LDA gives ferroselite (iron diselenide) a calculated minimum vertical band gap of 0.812 eV.
HSE06@PBE predicts that monoclinic Lu1 O7 Si2 Y1 (space group No. 5) has a calculated minimum vertical band gap of 6.523 eV.
LDA predicts that monoclinic ordered Mg0.5Zn0.5I2 (space group No. 10) has a calculated minimum vertical band gap of 2.231 eV.
mBJ gives monoclinic Ge7 Si5 (space group No. 8) (strained +4.5% in shear between [001] and [010]) a calculated minimum vertical band gap of 0.635 eV.
HSE06@PBE predicts that tetragonal Ba2YTaO6 (barium yttrium tantalate) (space group No. 123) (uniaxial strain ∥ [110]: +2%, transverse dimensions constant) has a calculated minimum vertical band gap of 4.338 eV. Measurements on unstrained Ba2YTaO6 (Fm-3m) find a band gap of 4.6 eV (powder, diffuse reflectance).
GW (G0W0 from PBE) gives trigonal S1 Se2 Te1 W2 (space group No. 156) a calculated minimum vertical band gap of 1.218 eV.
PBE0 gives tetragonal Bi1 Cs1 Mg1 (space group No. 129) a calculated minimum vertical band gap of 1.732 eV.
HSE06@PBE predicts that a sheet of As2Se3 has a calculated minimum vertical band gap of 2.421 eV.
LDA (VWN) predicts that tetragonal Al2 Ba1 Hf1 O6 (space group No. 123) has a calculated minimum vertical band gap of 2.490 eV.
rSCAN gives rhombohedral SrHfO3 (strontium hafnate) (space group No. 160) (at 20 gigapascals) a calculated minimum vertical band gap of 4.662 eV. As measured, SrHfO3 (Pnma) has a band gap of 6.1 eV (film, spectroscopic ellipsometry).
PBE0@PBE gives trigonal Ga3 In1 S2 Se2 (space group No. 156) (-3% uniaxial strain parallel to [1-100]) a calculated minimum vertical band gap of 2.631 eV.
PBEsol predicts that cubic cesium lead bromide (space group No. 221) ((111) plane strained biaxially by +1.5%) has a calculated minimum vertical band gap of 1.390 eV.